First-principles data

* SiC (No. 187), uniaxial strain ε = -1% along [112̄0]: GFN1-xTB (tight binding) volume per atom 16 Å^3/atom; vs experiment: unstrained SiC (24-layer polytype, R3m): volume = 10.37 Å³/atom (diffraction)
* In₃Fe (No. 136): HSE06 computed min. direct gap 0.871 eV
* TiNa₂K₂Te₄ (No. 21), ε_biax = +2% in the (100) plane, all other strains zero: r2SCAN (remark: without LO-TO splitting) top zone-centre optical mode 288 cm⁻¹
* NaAgS (P4/nmm): WC computed energy gap 0.2 eV
* GaZn2Ge (R3m): PET-OMat-S (machine-learned potential) volume per atom 19 Å^3/atom
* Ni₂V (No. 63): HSE06 computed energy gap 0.0 eV
* RuW₂Ti₃ (No. 123): WC computed energy gap 0.0 eV
* CdZn₂BeTe₄ (No. 111): r2SCAN orientationally averaged effective hole mass (harmonic average) 0.269 mₑ
* In₂Cu₃ (No. 12): PBEsol (remark: doubtful) crystal density 8.882 g/cm³, nearest-neighbor distance averaged over all atoms 2.567 Å, unit-cell parameter a 7.548 Å, c lattice constant 5.647 Å, cell angle beta (conventional cell) 120.4 °
* cubic Hf3N4 (I-43d), +3% uniaxial strain along [110]: HSE06 computed min. direct gap 1.928 eV, strain energy 7.527 meV atom⁻¹, uniaxial stress σ (positive in tension) 6.443 GPa; vs experiment: unstrained Hf3N4 (cubic Th3P4 type, I-43d): band gap = 1.8 eV (nearly direct; spectroscopy combined with theory, soft X-ray spectroscopy)
* ZrRu3B (Pm-3m), on the lattice of TaRu3B: r2SCAN mean density of states in a window of roughly ±0.2 eV centred on EF 0.416 states/eV per atom, unscreened plasma energy averaged over polarisation directions 4.804 eV, directionally averaged resistivity–mean free path product 12.24 10⁻¹⁶ Ω m²
* Ga₂In₃P₂Sb₃ (No. 160): optB88-vdW (remark: doubtful: it includes the strain energy of another functional's geometry) E_f -0.1 eV atom⁻¹